Simulation summary

Within GGA-PBE, BaSr₃Zr₄O₁₂ [Im3̄m, no. 229] is found to have a formation energy from the elements of -3.25 eV per atom. CdHgSe2 [Pmn21] was studied in r2SCAN meta-GGA, where its formation energy from the elements equals -0.50 eV per atom. InGa₂Bi₃ [P3m1, no. 156] was studied in r2SCAN meta-GGA (remark: doubtful: it includes the strain energy of another functional's geometry), where its formation energy from the elements equals -0.01 eV per atom. ZnCd₃O₄ [Pm3̄m, no. 221] was studied in MACE-MPA-0 (machine-learned potential), where its formation energy from the elements equals -1.16 eV per atom. Within PET-MAD-S 1.6 (machine-learned potential), TaNb₂CN₂ [Immm, no. 71] is found to have a formation energy from the elements of -1.01 eV per atom. GaSb was studied in DFT-LDA (remark: doubtful: it includes the strain energy of another functional's geometry), where its formation energy from the elements equals -0.09 eV per atom. In experiments on it, the formation enthalpy is -45.91 kJ/mol (298 K, tin solution calorimetry). Within SevenNet-0 (machine-learned potential), wurtzite AlP [P6₃mc, no. 186] is found to have a formation energy from the elements of -0.65 eV per atom. When AlP (F-43m) is measured, the formation enthalpy is -166.5 kJ/mol, or -0.8628 eV/atom (single crystal, 298 K). AgCu₂AuSn₂ [I4mm, no. 107] was studied in GGA-PBEsol, where its formation energy from the elements equals -0.05 eV per atom. A two-dimensional crystal of Zr₂Se₃S [Cm, no. 8] (1 layer) was studied in PET-OMat-S+D3(BJ) (machine-learned potential), where its formation energy from the elements equals -1.32 eV per atom. Within DFT-LDA, Cs3Rb3Au2Ge8 [Pmm2] is found to have a formation energy from the elements of -0.33 eV per atom. RbWN2F [P4/mmm] was studied in r2SCAN meta-GGA, where its formation energy from the elements equals -0.89 eV per atom. Within MACE-MPA-0+D3(BJ) (machine-learned potential), zircon-type ZrSiO₄ is found to have a formation energy from the elements of -3.34 eV per atom. Measurements on it find a formation enthalpy of -486.4 kcal/mol, or -3.515 eV/atom (tetragonal, 298 K).